compound; symmetry; system; functional; remark; result; observed
3R-MoSe₂; -; -; LDA; -; computed band-gap energy 0.80 eV; MoSe2 (R3m): optical gap 1.54 eV (nanostructure, 1 layer, photoluminescence)
rhombohedral Hf2 In1 N5 Y2; R3̄m, no. 166; -; r2SCAN; doubtful: it includes the strain energy of another functional's geometry; formation energy from the elements -1.64 eV atom⁻¹; -
tetragonal Br2 I1 Na1 Sn1; P4/mmm, no. 123; -; PBE; -; volume per atom 42.2 A^3/atom; -
Ti2CO2; I-4m2; at 3 GPa; GW (G0W0@PBE); -; computed E_g^dir 1.564 eV; -
monoclinic Cu3 In2 O6 Sc1; C2/m, no. 12; -; PET-OMat-S (machine-learned potential); -; volume per atom 13.9 A^3/atom; -
orthorhombic Cd1 Te4 Zn3; Amm2, no. 38; +2.4% [001] uniaxial strain; PBE+D3; -; volume per atom 30.2 A^3/atom; -
Hg5S2Se2Te; I-4m2; -; r2SCAN; -; formation energy from the elements -0.20 eV atom⁻¹; -
orthorhombic Al1 Br2 Pb2 Pd3; Imm2, no. 44; pressure: 3 GPa; r2SCAN; -; DOS within ~0.2 eV of E_F 0.334 states/eV per atom; -
CuAu-ordered AgInSe2; P-4m2; -; MACE-MPA-0+D3(BJ) (machine-learned potential); without LO-TO splitting; maximum zone-center phonon frequency (no LO-TO splitting) 198 cm⁻¹; AgInSe2 (I-42d): highest zone-centre phonon 219 cm⁻¹ (single crystal, polarised far-infrared reflectivity at room temperature)
cubic Bi2 Rb1; Fd3̄m, no. 227; -; WC; doubtful: the k-mesh, or the interpolation on it, may be too coarse; DOS within ~0.2 eV of E_F 0.678 states/eV per atom; -
orthorhombic Pd3 Si3 Ta1 Ti2; Amm2, no. 38; -; r2SCAN; -; "lattice parameter a 3.748 Å; b 11.08 Å; c-axis lattice parameter 6.440 Å; density 8.448 g cm⁻³; mean distance to the closest neighbouring atom 2.499 Å; shortest Ta nearest-neighbour distance 2.641 Å"; -
cubic Pt1 Zn1; P2₁3, no. 198; -; PBE; -; DOS within ~0.2 eV of E_F 0.401 states/eV per atom; -
omega-Ti; -; pressure: 2 GPa; PBE; -; "lattice parameter a 4.553 Å; c-axis lattice parameter 2.817 Å; density 4.714 g cm⁻³; mean distance to the closest neighbouring atom 2.692 Å; smallest separation between any titanium atom and another atom 2.629 Å"; "Ti (P63/mmc) at ambient pressure: density 4.5 g/cm³ (298 K); Ti (ω, P6/mmm) at ambient pressure: a = 4.625, c = 2.813 Å"
L12 FePd₃; Pm3̄m, no. 221; biaxially strained by +1.6% in the (110) plane; PBEsol; -; "DOS within ~0.2 eV of E_F 0.941 states/eV per atom; average electron speed at the Fermi level 2.909 10⁵ m/s; electron spin polarization in an energy window around E_F -47.56 %; maximum atom-resolved spin moment 3.265 μ_B; strain energy per atom 7.509 meV per atom; mean biaxial stress (tension positive) 5.357 GPa"; unstrained FePd3 (ordered AuCu3 type, Pm-3m): ordered moment 2.73 μB (for Fe)
trigonal B2 C2 In1 Na1; P3̄m1, no. 164; pressure: 3 GPa; PBEsol; -; volume per atom 10.6 A^3/atom; -
FeB-type HfSi; Pnma, no. 62; uniaxially strained by +2% along [100], zero transverse strain; r2SCAN; doubtful; strain energy per atom 5.154 meV per atom; -
monoclinic S1 Te1 W1; Cm, no. 8; -2.4% [100] uniaxial strain; LDA; -; hole effective mass (harmonic mean over directions) 0.902 m_e; -
trigonal Al4 S1 Se1 Te2; P3m1, no. 156; -; PET-OMat-S+D3(BJ) (machine-learned potential); -; formation energy from the elements -0.47 eV atom⁻¹; -
monoclinic Bi1 Sb1 Te3; P2/m, no. 10; +2% [010] uniaxial strain; PBE+D3(BJ); doubtful; strain energy per atom 2.033 meV per atom; -
tetragonal Li2 Mg1 Nb2 O7; I4/mmm, no. 139; -; PBE; -; lowest optical phonon frequency at Γ (imaginary shown as negative) -227.7 cm⁻¹; -
rhombohedral Al1 In1 O3; R32, no. 155; -; HSE06; -; computed E_g^dir 4.542 eV; -
orthorhombic Mo2 Nb1 W2; Fmmm, no. 69; -1% [100] uniaxial strain; PBE; -; "maximum first-shell bond length around tungsten 3.258 Å; average transverse strain 0.277 %"; -
trigonal C1 Si2; P3m1, no. 156; pressure: 4 GPa; MACE-MPA-0 (machine-learned potential); -; volume per atom 12.4 A^3/atom; -
CaAu2Se4; I41/a; -; MACE-MPA-0 (machine-learned potential); -; bulk modulus 44 GPa; -